Q: What does PET-OMat-S (machine-learned potential) give for intermetallic Fe2IrPd (P4/mmm) ((001) in-plane biaxial strain of +0.8%)?
A: The volume per atom is 13.6 Å³ per atom.

Q: What does PBE give for Mg3CTe (Pm-3m) (-0.8% biaxial strain in the (001) plane)?
A: The volume per atom is 18.0 Å³ per atom.

Task: estimate the PBEsol result for B2 VMn.
Answer: volume per atom 11.4 Å³ per atom
As measured, it has a volume of 12.19 Å³/atom (diffraction).

Q: What does rev-vdW-DF2 give for silicon carbide (P-6m2) ([1-100] axis strained uniaxially by -1%)?
A: The volume per atom is 13.7 Å³ per atom.
Experiment gives unstrained SiC (R3m) a volume of 10.33 Å³/atom (diffraction).

Task: estimate the PET-OMat-S (machine-learned potential) result for hexagonal ReB2 (P63/mmc) (at 4 GPa).
Answer: volume per atom 9.1 Å³ per atom
Measurements on ReB2 (P63/mmc) at ambient pressure find a volume of 9.08 Å³/atom (diffraction).

Q: What does PBE+D4 give for In4P2AsSb (P-4m2) (at 8 GPa)?
A: The volume per atom is 25.7 Å³ per atom.

Task: estimate the PET-OMat-S (machine-learned potential) result for Ca2BiVO6 (I4/m).
Answer: volume per atom 13.4 Å³ per atom

Task: estimate the SevenNet-0 (machine-learned potential) result for breithauptite (nickel antimonide).
Answer: volume per atom 17.5 Å³ per atom
When it is measured, the volume is 17.28 Å³/atom (diffraction).

Task: estimate the PET-OMAD-S (machine-learned potential) result for ordered RuGe0.5Si0.5 (P21).
Answer: volume per atom 13.5 Å³ per atom

Q: What does PET-OMat-S (machine-learned potential) give for the lead zinc selenide PbZn4Se5 (R3m)?
A: The volume per atom is 26.2 Å³ per atom.

Q: What does PET-MAD-S 1.6 (machine-learned potential) give for TiMo3CN3 (P3m1)?
A: The volume per atom is 10.1 Å³ per atom.

Task: estimate the PBE+D3(BJ) result for Pd3P2S8 (P-3m1) (-1% biaxial strain in the (0001) plane).
Answer: volume per atom 22.0 Å³ per atom
Experiment gives unstrained Pd3P2S8 (P-3m1) a volume of 22.54 Å³/atom (diffraction).

Q: What does PET-OMat-S (machine-learned potential) give for the strontium lanthanum iron oxide Sr2LaFeO6 (R-3)?
A: The volume per atom is 14.4 Å³ per atom.

Q: What does MACE-MPA-0 (machine-learned potential) give for the lead mercury telluride Pb3Hg2Te5 (C2/m) ((100) in-plane biaxial strain of -1.2%)?
A: The volume per atom is 32.8 Å³ per atom.

Task: estimate the r²SCAN result for ordered InP0.25As0.5Sb0.25 (Amm2).
Answer: volume per atom 29.5 Å³ per atom

Task: estimate the r²SCAN result for Hf2N2O (C2/c) ((001) in-plane biaxial strain of -3%).
Answer: volume per atom 12.0 Å³ per atom

Task: estimate the PBE result for La2FeNiGa4 (Amm2).
Answer: volume per atom 20.3 Å³ per atom

Q: What does GFN1-xTB (tight binding) give for AlB3N4 (Imm2) (pressure: 2 GPa)?
A: The volume per atom is 10.2 Å³ per atom.

Q: What does PET-OMat-S (machine-learned potential) give for the cadmium zinc oxide CdZn5O6 (P3m1) ((0001) in-plane biaxial strain of -1%)?
A: The volume per atom is 12.9 Å³ per atom.

Task: estimate the GFN1-xTB (tight binding) result for ordered InP0.5As0.5 (P-4m2).
Answer: volume per atom 27.3 Å³ per atom

Q: What does PBE give for ordered CdSe0.5Te0.5 (R3m)?
A: The volume per atom is 33.0 Å³ per atom.

Task: estimate the PBE+D3(BJ) result for ordered MoS0.25Se1.75 (Pm).
Answer: volume per atom 19.4 Å³ per atom

Q: What does PBE give for Sr2GaTaO6 (I4/m)?
A: The volume per atom is 12.7 Å³ per atom.
Measurements on it find a volume of 12.27 Å³/atom (298 K, diffraction).

Q: What does rVV10 give for TaNbS4 (P-6m2) (+2.4% biaxial strain in the (0001) plane)?
A: The volume per atom is 20.5 Å³ per atom.

Q: What does MACE-MPA-0 (machine-learned potential) give for the manganese iron nickel oxide MnFeNiO4 (Imma)?
A: The volume per atom is 11.1 Å³ per atom.

Task: estimate the PBEsol result for zinc-blende cadmium oxide.
Answer: volume per atom 16.3 Å³ per atom
Experiment gives CdO (Fm-3m) a volume of 12.95 Å³/atom (diffraction).

Q: What does PBE+U give for Tl4FeF7 (F-43m)?
A: The volume per atom is 25.0 Å³ per atom.

Q: What does PBE give for La3Ti2N3O4 (I-4m2)?
A: The volume per atom is 13.5 Å³ per atom.

Task: estimate the PBEsol result for the lanthanum yttrium copper antimonide LaYCu2Sb4 (P4mm) ([100] axis strained uniaxially by -2.4%).
Answer: volume per atom 22.8 Å³ per atom

Task: estimate the PBEsol result for intermetallic MnFeIrNi5 (Pmm2).
Answer: volume per atom 11.2 Å³ per atom

Task: estimate the optB88-vdW result for Pb3S2Se (Immm) ([100] axis strained uniaxially by -0.75%).
Answer: volume per atom 28.5 Å³ per atom

Task: estimate the PBEsol result for Ni2GeTi (Pmmn).
Answer: volume per atom 12.4 Å³ per atom